First-principles data

ordered Al0.5Ga1.5Ge2O7 (P1, No. 1) / DFT-PBEsol / electron band mass 0.32 m_0
AgAlGeO4 (I-4, No. 82), I-4 ordering, 33% unlike pairs / SCAN (remark: doubtful: it includes the strain energy of another functional's geometry) / E_rel (reference: I-4 ordering, 100% unlike pairs) 52.60 meV per atom
sulfur (S) (P3221, No. 154), under biaxial strain of +3% in the (11-20) plane / rev-vdW-DF2 (remark: doubtful: it relaxed to a cell whose proportions differ from the given one's by over 8%) / electron band mass 0.53 m_0
Pd4Zn5 (I4/mmm) / DFT-r2SCAN / average volume per atom 14.3 Å^3/atom
magnesium acetylide (MgC2) (C2/m, No. 12) / WC / calculated band gap E_g 2.34 eV
VNi7 (Fm-3m, No. 225) / MEAM (force field) / polycrystalline longitudinal sound velocity 6.005 km/s / polycrystalline transverse sound velocity 3.244 km/s / Θ_D (elastic) 476.6 K
C12H12N2Te2 (P-1, No. 2), at p = 2 GPa / rVV10 / average volume per atom 10.1 Å^3/atom [experiment: C12H12N2Te2 (P-1) at ambient pressure: volume 11.63 Å³/atom (93 K, diffraction)]
TiNbN2 (R-3m, No. 166) / DFT-PBEsol / near-Fermi-level density of states (DOS, window half-width ≈ 0.2 eV) 0.417 states/eV per atom / Fermi-surface average of v_F 7.441 10⁵ m/s
Sc2TiN3 (Cmmm) / HSE12s (remark: doubtful: it includes the strain energy of another functional's geometry) / energy relative to the I4/mmm ordering 8.285 meV per atom
Mn5CuGe2 (Amm2, No. 38), uniaxial [010] strain of -3% / DFT-HSE06 / near-Fermi-level density of states (DOS, window half-width ≈ 0.2 eV) 0.372 states/eV per atom / degree of spin polarisation around E_F -40.17 % / largest atomic spin magnetic moment 4.028 Bohr magnetons
SiN2 (Pa-3, No. 205), under biaxial strain of -2.4% in the (001) plane / SCAN+rVV10 / average volume per atom 7.0 Å^3/atom
IrSb3Se3S5 (Cm, No. 8) / r²SCAN-L / near-Fermi-level density of states (DOS, window half-width ≈ 0.4 eV) 0.413 states/eV per atom
MnCu4S5 (I-4, No. 82), biaxially strained by +2% in the (001) plane, cell otherwise fixed / DFT-PBEsol / near-Fermi-level density of states (DOS, window half-width ≈ 0.2 eV) 0.493 states/eV per atom / degree of spin polarisation around E_F 34.28 % / largest atomic spin magnetic moment 1.743 Bohr magnetons / average of the two in-plane principal stresses (tension taken as positive) 3.602 GPa
Sc3Pd2Al3Ga (P-6, No. 174) / MACE-MPA-0 (machine-learned potential) / formation energy -0.79 eV per atom
Ag4Sn (R-3m) / DFT (LDA) / average volume per atom 17.7 Å^3/atom
LaGa2 (P6/mmm, No. 191), uniaxial [1-100] strain of -2% / DFT-r2SCAN / average transverse strain 0.441 %
W3MoO12 (Pmmm) / vdW-DF / lowest optical-branch frequency at the BZ center (negative for an imaginary mode) -389.7 cm^-1
La2Pd4Al3Si (P-4m2, No. 115) / DFT-r2SCAN / average volume per atom 19.4 Å^3/atom
87R-silicon carbide, under biaxial strain of +1.6% in the (0001) plane / DFT-HSE06 / strain perpendicular to the (0001) plane -0.309 %
TaNi6Ga (P4/mmm) / mBEEF (remark: doubtful: it includes the strain energy of another functional's geometry) / formation energy -0.38 eV per atom
Cu2PbS2Te (Imm2, No. 44), at p = 0.5 GPa / DFT-HSE06 / calculated band gap E_g 0.00 eV
LuMn2Sn2 (I4/mmm) / DFT-PBEsol (remark: not the ground state) / near-Fermi-level density of states (DOS, window half-width ≈ 0.2 eV) 1.018 states/eV per atom / largest atomic spin magnetic moment 3.111 Bohr magnetons
C18H10Cl2Sb2 (P21/c, No. 14) / HSE06+D3 / average volume per atom 13.8 Å^3/atom
CoAg4Cu3 (P3m1, No. 156), under biaxial strain of +0.75% in the (10-10) plane / DFT-r2SCAN / c 17.91 Å / ρ 9.656 g/cm³ / mean NN distance 2.675 Å / shortest Co–X distance (X in the first shell) 2.736 Å / first-shell Co bond distance (max.) 2.770 Å / strain perpendicular to the (10-10) plane -0.881 %